Computed values

With HSE, we obtain for a randomly substituted solid solution of Sb₀.₀₃₆B₀.₉₆₄N (space group P6₃/mmc) (remark: The cell didn't keep the structure that is given, since its atoms moved up to 1.2 Å from their sites, so its values are those of a distorted form) a calculated band gap of 4.61 eV.

Calculations on a randomly substituted solid solution of Y₀.₂₅Gd₁.₇₅Ti₂O₇ (space group Fd3̄m) with HSE yield a calculated band gap of 4.44 eV.

With HSE, we obtain for a randomly substituted solid solution of ZnSi₀.₁₂₅Ge₀.₈₇₅P₂ (space group I4̄2d) a calculated band gap of 1.90 eV.

Calculations on Sb₂S₃ (space group C2/m) with r2SCAN+rVV10 yield a calculated band gap of 1.35 eV. In experiments on Sb2S3 (stibnite, Pnma), the band gap is 1.72 eV.

Calculations on a randomly substituted solid solution of Cd₀.₂₅Zn₀.₇₅TiO₃ (space group R3̄) with HSE yield a calculated band gap of 4.77 eV.

Calculations on a random alloy of SrW0.65Mo0.35O4 (space group I41/a) with HSE yield a calculated band gap of 5.44 eV.

With r2SCAN+rVV10, we obtain for NbS₃-I (space group P1̄) a calculated band gap of 0.47 eV. Experiment gives it a band gap of 1.0 eV (photoconduction edge).

With r2SCAN+rVV10, we obtain for GaAlS₃ (space group Cmc2₁) a calculated band gap of 2.90 eV.

With HSE, we obtain for a randomly substituted solid solution of La₀.₀₄₂Bi₁.₉₅₈S₃ (space group Pnma) a calculated band gap of 2.01 eV.

With r2SCAN+rVV10, we obtain for Sb₂P₄O₁₃ (space group C2/c) a calculated band gap of 5.09 eV.

With r²SCAN, we obtain for PrAsSe (space group P4/nmm) (remark: 4f levels left out) a calculated band gap of 0.00 eV.

Calculations on a random alloy of Cu2MgSiSe2S2 (space group Pmn21) with HSE yield a calculated band gap of 2.55 eV.

With HSE, we obtain for a randomly substituted solid solution of Sr₄Ir₀.₂₅Pd₀.₇₅O₆ (space group R3̄c) a calculated band gap of 1.66 eV.

With r2SCAN+rVV10, we obtain for FeWTe₂ (space group P3m1) a calculated band gap of 0.00 eV.

With HSE, we obtain for a random alloy of Ba0.25Sr0.75Cu2O2 (space group I41/amd) a calculated band gap of 3.05 eV.

With HSE, we obtain for a random alloy of Cd0.875Mg0.125GeAs2 (space group I-42d) a calculated band gap of 0.65 eV.